DFT results

Compound; Symmetry; Case; measured; Functional; Remark; Result
Ga3PAs2; Pmm2, orthorhombic; +1% biaxial strain in the (100) plane; -; PBEsol+D3(BJ); -; theoretical band gap 0.70 eV
TaNb3O8; Cmmm, orthorhombic; +0.5% uniaxial strain along [001]; -; SevenNet-0 (machine-learned potential); -; volume 12.2 Å³/atom
Pb4C3Ge; P3m1, trigonal; -; -; rev-vdW-DF2; -; volume 21.9 Å³/atom
BiScO3; P3m1, trigonal; -; -; DFT-PBE; -; formation energy -2.20 eV/atom
RbBiO3; Pm-3m, cubic; -; -; PET-OMat-S (machine-learned potential); -; volume 16.3 Å³/atom
WMoC2; Pmm2, orthorhombic; -; -; MS2; -; "density of states within about 0.2 eV of the Fermi level 0.180 states/eV per atom; mean Fermi velocity 4.877 10⁵ m/s"
TiO2-II; Pbcn; -; TiO2 (P42/mnm): volume = 10.41 Å³/atom (diffraction); PET-OMAD-S (machine-learned potential); -; volume 10.1 Å³/atom
WMo; Cmme, orthorhombic; -0.8% biaxial strain in the (001) plane; -; DFT-PBEsol; doubtful; energy relative to the unstrained cell 3.110 meV/atom
quaternary Heusler RuFeCoSi; -; -; -; DFT-PBE; -; theoretical band gap 0.00 eV
CoFe; Imma, orthorhombic; -; -; RPBE; doubtful: it includes the strain energy of another functional's geometry; formation energy 0.11 eV/atom
CuNi2O4; Fd-3m, cubic; -; -; LDA+U; doubtful: a missing or small moment may come from starting with too little spin, or none; density of states within about 0.4 eV of the Fermi level 0.556 states/eV per atom
TiMoVN3; Imm2, orthorhombic; -; -; AM05; -; density of states within about 0.2 eV of the Fermi level 0.625 states/eV per atom
MgZn5O6; Cm, monoclinic; -; -; DFT-r2SCAN; -; theoretical band gap 1.60 eV
Cd3ZnSe4; P-43m; -; -; DFT (LDA); -; theoretical smallest direct gap 0.324 eV
Sc2InN3; C2/m, monoclinic; -2.4% biaxial strain in the (001) plane; -; DFT (LDA); -; "lattice constant a 10.28 Å; lattice constant b 3.109 Å; lattice constant c 9.138 Å; density 6.186 g/cm³; mean distance to the nearest neighbour 2.181 Å; shortest distance from N to its first shell of neighbours 2.158 Å"
TaNb2C3; Immm; +1% biaxial strain in the (001) plane; -; DFT-PBE; -; "lattice constant a 3.203 Å; lattice constant b 4.520 Å; lattice constant c 9.462 Å; density 9.767 g/cm³; mean distance to the nearest neighbour 2.244 Å; shortest distance from Ta to its first shell of neighbours 2.233 Å"
CsAlH4; Pnma, orthorhombic; -; -; PET-MAD-S 1.6 (machine-learned potential); without LO-TO splitting; highest zone-center phonon frequency 1804 cm-1
Co2Ni3Si10; Immm, orthorhombic; -; -; PET-OMat-S (machine-learned potential); -; bulk modulus 148 GPa
MgTiO3; C2/m, monoclinic; -; MgTiO3 (trigonal, R-3): formation enthalpy = -1572.6 kJ/mol (298 K); MACE-MPA-0+D3(BJ) (machine-learned potential); -; formation energy -3.12 eV/atom
Sn4ZnS5; I4/mmm, tetragonal; -; -; DFT-PBEsol; -; formation energy -0.45 eV/atom
InGa3P4; P3m1, trigonal; -; -; DFT-r2SCAN; -; formation energy -0.44 eV/atom
Cd5HgSe6; Cm, monoclinic; +1.2% uniaxial strain along [100]; -; DFT-PBEsol; -; theoretical smallest direct gap 0.213 eV
2H-NbS2; -; at 8 GPa; -; rev-vdW-DF2; -; lowest optical phonon at the zone centre (negative if imaginary) 27.15 cm⁻¹
TaHf2NbGe4; Pmmm, orthorhombic; -1.2% biaxial strain in the (001) plane; -; PBE+D3(BJ); -; "density of states within about 0.2 eV of the Fermi level 0.453 states/eV per atom; energy relative to the unstrained cell 2.775 meV/atom; mean in-plane stress, positive in tension -2.172 GPa"
W3NbSe2Te6; Pm, monoclinic; -; -; rev-vdW-DF2; -; density of states within about 0.4 eV of the Fermi level 0.358 states/eV per atom
beta-CoAl; -; -; -; SevenNet-0 (machine-learned potential); -; energy relative to the Cm structure -167.2 meV/atom
CsK3Cl4; Pm-3m; -1.6% biaxial strain in the (001) plane; -; DFT-HSE06; -; theoretical band gap 5.82 eV
Mg2ZnS3; P-3m1; -; -; TASK; -; theoretical band gap 3.20 eV
Mg3ZnS4; R-3m, rhombohedral; at 6 GPa; -; DFT-PBEsol; -; theoretical band gap 1.77 eV
InGaAlAs3; Imm2, orthorhombic; -; -; DFT-PBEsol; -; volume 24.5 Å³/atom
BaSrZr2O6; P4/mmm, tetragonal; -; -; SevenNet-0+D3(BJ) (machine-learned potential); -; volume 14.9 Å³/atom
YAlO3; R-3; -; YAlO3 (perovskite, Pnma): formation enthalpy = -1813.4 kJ/mol, or -3.7589 eV/atom (298 K); DFT-PBEsol; -; formation energy -3.26 eV/atom